Simulation summary

## SrFe<sub>2</sub>As<sub>2</sub> (space group #139)
rVV10 results
remark: without LO-TO splitting
highest-frequency Γ mode without LO–TO splitting: 273 cm^-1
lab value: highest zone-centre phonon 264 cm⁻¹ (tetragonal ThCr2Si2 type, 300 K, polarized Raman scattering)

## rock salt LiBr
BEEF-vdW results
remark: without LO-TO splitting
highest-frequency Γ mode without LO–TO splitting: 141 cm^-1
lab value: LiBr (Fm-3m): highest zone-centre phonon 170 cm⁻¹ (film, far-infrared transmission)

## wurtzite CdS (space group #186)
BEEF-vdW results
remark: without LO-TO splitting
highest-frequency Γ mode without LO–TO splitting: 277 cm^-1
lab value: CdS (F-43m): highest zone-centre phonon 246 cm⁻¹ (film, 4.1 nm, 100 K, in situ resonant Raman)

## c-ZrO<sub>2</sub>
RPBE results
remark: without LO-TO splitting
highest-frequency Γ mode without LO–TO splitting: 537 cm^-1
lab value: ZrO2 (monoclinic, P21/c): highest zone-centre phonon 753 cm⁻¹ (powder, Raman spectroscopy)

## rock salt EuSe (space group #225)
revPBE+D3 results
remark: without LO-TO splitting
highest-frequency Γ mode without LO–TO splitting: 151 cm^-1
lab value: zone-centre TO phonon 127.8 cm⁻¹ (cubic, 300 K, IR measurement)

## EuPd<sub>2</sub>Si<sub>2</sub> (space group #139)
r2SCANh results
remark: without LO-TO splitting
highest-frequency Γ mode without LO–TO splitting: 360 cm^-1
lab value: highest zone-centre phonon 339 cm⁻¹ (tetragonal ThCr2Si2-type, single crystal, 300 K, Raman scattering)

## gamma-CuBr
r2SCAN-L results
remark: without LO-TO splitting
highest-frequency Γ mode without LO–TO splitting: 126 cm^-1
lab value: highest zone-centre phonon 138 cm⁻¹ (single crystal, 80 K, Raman)

## roquesite (CuInS<sub>2</sub>)
RPBE results
remark: without LO-TO splitting
highest-frequency Γ mode without LO–TO splitting: 287 cm^-1
lab value: highest zone-centre phonon 328 cm⁻¹ (infrared spectroscopy)

## V<sub>2</sub>GeC (space group #194)
DFT-PBE results
remark: without LO-TO splitting
highest-frequency Γ mode without LO–TO splitting: 673 cm^-1

## rock-salt PbTe (space group Fm-3m)
DFT (LDA) results
remark: without LO-TO splitting
highest-frequency Γ mode without LO–TO splitting: 47 cm^-1
lab value: highest zone-centre phonon 31.46 cm⁻¹ (rocksalt, 296 K, inelastic neutron scattering)

## rock salt AgF (space group #225)
DFT-PBE results
remark: without LO-TO splitting
highest-frequency Γ mode without LO–TO splitting: 159 cm^-1
lab value: zone-centre TO phonon 5.1 THz (NaCl structure)

## CsCl-type CsBr (space group Pm-3m)
revPBE+D3 results
remark: without LO-TO splitting
highest-frequency Γ mode without LO–TO splitting: 61 cm^-1
lab value: highest zone-centre phonon 76.39 cm⁻¹ (measured phonon dispersion)

## Ag2MoO4 (space group Fd-3m)
r2SCAN, harmonic results
remark: without LO-TO splitting
highest-frequency Γ mode without LO–TO splitting: 866 cm^-1
lab value: highest zone-centre phonon 872 cm⁻¹ (powder, 295 K, micro-Raman)

## CdSiP<sub>2</sub> chalcopyrite
revPBE results
remark: without LO-TO splitting
highest-frequency Γ mode without LO–TO splitting: 451 cm^-1

## CaWO<sub>4</sub> (space group #88)
optB86b-vdW results
remark: without LO-TO splitting
highest-frequency Γ mode without LO–TO splitting: 901 cm^-1
lab value: highest zone-centre phonon 912 cm⁻¹ (scheelite, quoted from earlier observation)

## zinc-blende GaSb (space group F-43m)
SCAN results
remark: without LO-TO splitting
highest-frequency Γ mode without LO–TO splitting: 223 cm^-1
lab value: highest zone-centre phonon 226 cm⁻¹ (by Raman scattering, on a bulk sample)

## YbTe (space group #225)
optB88-vdW results
remark: without LO-TO splitting
highest-frequency Γ mode without LO–TO splitting: 115 cm^-1
lab value: zone-centre TO phonon 98 cm⁻¹ (IR)

## anatase TiO2 (space group I41/amd)
DFT-PBEsol results
remark: without LO-TO splitting
highest-frequency Γ mode without LO–TO splitting: 618 cm^-1
lab value: highest zone-centre phonon 639 cm⁻¹ (anatase, powder, Raman)

## LiF (space group #225)
PBE+D3 results
remark: without LO-TO splitting
highest-frequency Γ mode without LO–TO splitting: 309 cm^-1
lab value: highest zone-centre phonon 305.2 cm⁻¹

## α-Sn (space group Fd-3m)
optB88-vdW results
remark: without LO-TO splitting
highest-frequency Γ mode without LO–TO splitting: 173 cm^-1
lab value: Sn (diamond cubic (alpha-Sn), Fd-3m): highest zone-centre phonon 198 cm⁻¹ (film, 300 K, Raman spectroscopy)

## CsCl-type CsI (space group Pm-3m)
rev-vdW-DF2 results
remark: without LO-TO splitting
highest-frequency Γ mode without LO–TO splitting: 63 cm^-1
lab value: highest zone-centre phonon 63.71 cm⁻¹ (measured phonon dispersion)

## HT-lithium cobalt oxide
BEEF-vdW results
remark: without LO-TO splitting
highest-frequency Γ mode without LO–TO splitting: 565 cm^-1
lab value: highest zone-centre phonon 595 cm⁻¹ (rhombohedral layered, Raman spectroscopy)

## rock salt SrSe
hybrid DFT (HSE06) results
remark: without LO-TO splitting
highest-frequency Γ mode without LO–TO splitting: 132 cm^-1
lab value: zone-centre TO phonon 141 cm⁻¹

## cubic CeO<sub>2</sub>
DFT (r2SCAN) results
remark: without LO-TO splitting
highest-frequency Γ mode without LO–TO splitting: 435 cm^-1
lab value: highest zone-centre phonon 465 cm⁻¹ (fluorite)

## ZnCr2O4 (space group Fd-3m)
r2SCANh results
remark: without LO-TO splitting
highest-frequency Γ mode without LO–TO splitting: 703 cm^-1
lab value: highest zone-centre phonon 684 cm⁻¹ (cubic normal spinel, powder, 300 K, Raman)

## PtSe2 (space group P-3m1)
optB86b-vdW results
remark: without LO-TO splitting
highest-frequency Γ mode without LO–TO splitting: 213 cm^-1

## rock salt CoO (space group #225)
MS2 results
remark: without LO-TO splitting
highest-frequency Γ mode without LO–TO splitting: 425 cm^-1
lab value: highest zone-centre phonon 363.1 cm⁻¹ (distorted rocksalt, antiferromagnetic, single crystal, 8 K, infrared reflectivity)

## rock salt RbBr (space group #225)
vdW-DF-cx results
remark: without LO-TO splitting
highest-frequency Γ mode without LO–TO splitting: 87 cm^-1
lab value: RbBr (Fm-3m): highest zone-centre phonon 88 cm⁻¹ (film, far-infrared transmission)

## KV<sub>4</sub>O<sub>10</sub> (space group #63)
r2SCAN+U, harmonic results
remark: without LO-TO splitting
highest-frequency Γ mode without LO–TO splitting: 1079 cm^-1

## NiO (space group Fm-3m)
PBE+D3 results
remark: D3 may have made this false; without LO-TO splitting
highest-frequency Γ mode without LO–TO splitting: 345 cm^-1
lab value: highest zone-centre phonon 399 cm⁻¹ (at room temperature, by infrared reflectivity, on a single crystal)

## TiS<sub>3</sub> (space group #11)
r2SCAN+D4 results
remark: without LO-TO splitting
highest-frequency Γ mode without LO–TO splitting: 573 cm^-1
lab value: highest zone-centre phonon 562 cm⁻¹ (298 K, Ag mode, Raman)

## CsCl-type TlBr
r2SCAN+D3 results
remark: without LO-TO splitting
highest-frequency Γ mode without LO–TO splitting: 41 cm^-1
lab value: zone-centre TO phonon 43 cm⁻¹ (table mostly at 300 K)